Calculated properties

Compound  Symmetry  Case  Theory  Remark  Calculated widest gap near the Fermi level [eV]  Calculated gap between filled and empty levels [eV]  measured
Cd₃S₂Se  P31m  -  GLLB-SC  -  2.037  2.037  -
ordered In₀.₅Ga₀.₅AlO₃  P1  neutral oxygen vacancy (VO) (next to 2 Ga and 1 In), 30-atom cell  r²SCAN  -  2.550  2.550  -
Na2PdC2  P-3m1  -  r²SCANh  -  1.531  1.531  smallest direct gap 2.09 eV (powder, diffuse reflectance)
MgCd3Te4  R3m  -  PW91  -  1.032  1.032  -
GeBi2Te4  -  sheet, under +1% of biaxial strain in its plane  PBE  -  0.338  0.338  -
ordered Ge₀.₅Si₀.₅O₂  I4₁md  antimony substitutional on germanium (SbGe), 1 in 6  PBE  -  2.115  0.000  -
KLuS₂  R-3m  -  PBE0  -  4.080  4.080  optical gap 4.03 eV (at room temperature, by photoluminescence excitation, on Eu-doped single-crystalline platelets)
Ge5SiN8  I-4  -  HSE06@PBE  -  3.751  3.751  -
ordered Hf₀.₇₅Zr₀.₂₅O₂  Pmm2  -  PBEsol  -  4.379  4.379  -
Se₂Si  Ibam  neutral selenium vacancy (VSe), 48-atom cell  HSE06@PBE  -  2.395  2.395  undoped Se2Si (phase not stated): band gap 2.4 eV
ordered In₀.₅Ga₀.₅S₀.₅Se₀.₅  P3m1  neutral indium vacancy (VIn) (next to 1 Ga and 3 S), 32-atom cell  PBE+D3(BJ)  -  0.538  0.000  -
KNbO₂S  P4mm  cesium substitutional on potassium (CsK), 1 in 6  PBE0@PBE  -  3.743  3.743  -
Al₂GaO₆Sc  Cm  -  PBEsol  -  3.728  3.728  -
ThCl4  I41/amd  neutral Th vacancy, 30-atom cell  HSEsol  doubtful: the cell, or its vacuum, may be too small for this result  3.178  3.178  -
S₂W  -  neutral tungsten vacancy (VW) in a sheet, 36-atom cell  LDA  -  0.857  0.136  -
BiLa₂O₆Ti  R3  -  PBE  -  1.385  0.681  -